compound; space group; method; compression modulus [GPa]; lab value
FeLaMgO₆Sn; Pc; r2SCAN+U; 173; -
C₁₄H₄N₂O₈Pb₂; C2/c; r2SCAN+rVV10; 25; -
ε-InSe; P-6m2; r2SCAN+rVV10; 28; InSe (3-layer polytype, R3m): bulk modulus 35 GPa (ultrasonic measurement)
Bi₂Hf₃P₂Ti; P3m1; r²SCAN; 117; -